DFT results

potassium metaborate (No. 122)
functional: r²SCAN
static dielectric constant ε$_{0}$: 10.8

CdI2-type titanium(IV) telluride, under uniaxial strain of +1% in the [1$\bar{1}$00] direction
functional: GW (G0W0@PBEsol)
mean density of states in a window of roughly ±0.2 eV centred on E$_{F}$: 0.350 states/eV per atom
average Fermi velocity: 3.993 10⁵ m/s

cubic triiron tetraoxide, pressurized to 20 GPa
functional: r2SCAN+rVV10
remark: doubtful: the run may have ended in a false, metastable or unconverged electronic or spin state
maximum spin magnetic moment on a single atom: 3.925 μB
measured: Fe3O4 (Fd-3m) at ambient pressure: ordered moment 3.82 μB (single crystal, for Fe, 298 K, A (tetrahedral) site, 1.2% Ti, room temperature uncertain)

Ni$_{5}$Sc (No. 216), under biaxial strain of +1.6% in the (111) plane
functional: GGA-PBEsol
remark: without LO-TO splitting
top zone-centre optical mode: 399 cm⁻¹

ordered Mg$_{0.5}$Cd$_{0.5}$S (No. 160), under biaxial strain of +0.75% in the (0001) plane
functional: r²SCAN
elastic strain energy: 0.756 meV per atom
mean biaxial stress (tension positive): 0.784 GPa

Ru$_{5}$NiFe$_{2}$ (No. 139)
functional: PET-OMat-S (machine-learned potential)
K$_{0}$: 187 GPa

Hf$_{2}$SiO (No. 194)
functional: HSE
minimum optical phonon frequency ω$_{min}$ at the Γ point (imaginary modes negative): 59.73 cm⁻¹

Pt$_{2}$Ta (No. 139)
functional: PET-OMat-S (machine-learned potential)
atomic volume: 16.4 Å³/atom
measured: Pt2Ta (Cmcm): volume 15.90 Å³/atom (diffraction)